Calculated properties

crystal	space group	case	observed	functional	remark	calculated energy band gap [eV]
Ti	P6/mmm	-	Ti (P63/mmc): band gap = 0 eV (a metal, no gap)	rVV10	-	0.0
Y2Sc3AlN6	C2/m	at 10 GPa	-	PBE	doubtful: the gap is so narrow that the bands may be crossed or inverted	0.1
NbMo	P4/mmm	on the lattice of NbRh	-	PBEsol	-	0.0
K2SnTe3	Cmce	-	-	r2SCAN0	-	2.5
Be2TaVC2	P-6m2	-	-	PBEsol	-	0.0
FeB-type TiSi	-	+1.6% uniaxial strain along [001]	unstrained TiSi (Pnma): band gap = 0 eV (metallic, no gap)	PBEsol	-	0.0
NaLi2Sc3N3Cl3	Cm	+2.4% biaxial strain in the (010) plane, other dimensions held	-	HSE06	-	4.7
macedonite (PbTiO3)	-	-	-	GLLB-SC	-	3.1
B2AlN3	R3	-	-	HSE03	-	6.0
Se	R-3	-	band gap = 1.9 eV (rhombohedral (Se6 rings))	HSE06	-	2.1
InAlSb2	R3m	-	-	GLLB-SC	-	0.7
monoclinic Ba2BiTaO6	-	-	Ba2BiTaO6 (R-3): band gap = 3.2 eV (film, 40 nm, optical absorption)	HSE06@PBE	-	3.7
ScTlS2	P6_3/mmc	-	band gap = 1.51 eV (optical)	HSE06	-	1.4
SrSnHfZrO6	R3m	-	-	r2SCAN0	-	5.4
PbFe2SnO6	R3	-	-	PBE	-	0.5
IrCo3Si4	R3	+2% uniaxial strain along [0001], other dimensions held	-	PW91	-	0.0
AgInClBr	Amm2	-1.5% uniaxial strain along [100], other dimensions held	-	LAK	-	1.7
Nb4SSe7	Pm	-	-	PBE+D3(BJ)	-	0.0
Ga2AlNAs2	I-4m2	-	-	WC	-	0.0
Ti5VO10	Amm2	-	-	PBEsol	-	0.0
Zn2PCl	P3m1	-3.6% biaxial strain in the (0001) plane, other dimensions held	-	PBE+D3(BJ)	-	0.0
TiHf2NbO8	Pmmm	-	-	SCAN	-	0.0
WVSi2	Pmm2	+3.6% biaxial strain in the (010) plane	-	r2SCAN+rVV10	-	0.0
SnSi2O6	C2	-	-	HSEsol	-	5.0